{"compound": "ScNi", "space_group": "No. 221", "method": "derived from the RPA on formation and cohesion (on PBEsol's orbitals)", "heat of formation per weight by the RPA [kJ/g]": 0.915}
{"compound": "CaBeSbH", "space_group": "No. 156", "method": "HSE06 hybrid DFT", "volume [Å³/atom]": 17.2}
{"compound": "NiNbTe2", "space_group": "Pmna", "method": "r²SCAN+rVV10", "formation energy [eV/atom]": -0.49}
{"compound": "Zr3TiAs2", "space_group": "No. 31", "method": "r2SCAN meta-GGA", "formation energy [eV/atom]": -1.06}
{"compound": "CsSbF6", "space_group": "F-43m", "method": "PBE0", "formation energy [eV/atom]": -2.66}
{"compound": "Ba3Zn2S5", "space_group": "No. 11", "method": "r2SCAN meta-GGA", "formation energy [eV/atom]": -1.82}
{"compound": "ErIr3B2", "space_group": "No. 191", "experiment": "ErIr3B2 (C2/m): volume 13.11 Å³/atom (diffraction)", "method": "r2SCAN meta-GGA", "volume [Å³/atom]": 13.2}
{"compound": "Na2HgHfF8", "space_group": "No. 82", "method": "HSE06 hybrid DFT", "computed band gap [eV]": 5.62}
{"compound": "HgTi2N2Cl4", "space_group": "No. 15", "method": "r²SCAN+rVV10", "volume [Å³/atom]": 20.5}
{"compound": "Hf3GeO8", "space_group": "No. 1", "method": "GGA-PBE", "formation energy [eV/atom]": -2.96}
{"compound": "Ni6BP2", "space_group": "P-62m", "method": "r2SCAN meta-GGA", "density [g/cm³]": 7.86, "energy above competing phases [meV/atom]": -27, "cohesive energy [eV/atom]": 5.01, "states at Fermi level [per eV per atom]": 0.22}
{"compound": "CaMoO3(SeO3)", "space_group": "P3", "method": "r²SCAN+U", "density [g/cm³]": 4.18, "energy above competing phases [meV/atom]": 75}
{"compound": "Gd2Au", "space_group": "No. 62", "method": "r2SCAN meta-GGA", "volume [Å³/atom]": 27.1}
{"compound": "GdPtP", "space_group": "No. 187", "method": "the free ion's multiplets", "free f ion's effective moment at 300 K [μB]": 7.9}
{"compound": "SrLaZnTaO6", "space_group": "No. 216", "method": "r2SCAN meta-GGA", "formation energy [eV/atom]": -3.03}
{"compound": "UMo3C4", "space_group": "No. 223", "method": "GGA-PBE", "volume [Å³/atom]": 12.6}
{"compound": "CuGaGeS4", "space_group": "No. 3", "experiment": "CuGaGeS4 (tetragonal): density 3.88 g/cm³ (calculated from lattice parameters, X-ray)", "method": "r²SCANh", "computed least direct gap [eV]": 2.29, "density [g/cm³]": 3.91}
{"compound": "AlCr3O6", "space_group": "No. 5", "method": "r²SCAN+U", "largest atomic moment [μB]": 2.40, "magnetisation [T]": 0.00, "lead of parallel spins over the best other order [meV per magnetic atom]": -46}
{"compound": "Ba2PbZrO5", "space_group": "No. 44", "method": "HSE06 hybrid DFT", "volume [Å³/atom]": 18.6}
{"compound": "rubidium lead fluoride (RbPbF3)", "space_group": "No. 148", "method": "HSE06 hybrid DFT", "formation energy [eV/atom]": -2.55}
{"compound": "La(CN2)Br", "space_group": "P21/m", "method": "HSE06 hybrid DFT", "computed band gap [eV]": 4.54}
{"compound": "SrFe2O4", "space_group": "No. 63", "experiment": "SrFe2O4 (P21/c): volume 14.32 Å³/atom (diffraction)", "method": "r²SCAN+U", "volume [Å³/atom]": 11.5}
{"compound": "tungsten trioxide (WO3)", "space_group": "No. 11", "experiment": "WO3 (P21/c): formation enthalpy -201.45 kcal/mol, or -2.1839 eV/atom (298 K, yellow form)", "method": "r²SCAN+D4", "formation energy [eV/atom]": -2.26}
{"compound": "LaAsS", "space_group": "No. 62", "method": "r2SCAN meta-GGA", "shear modulus [GPa]": 47.8, "Young's modulus [GPa]": 119}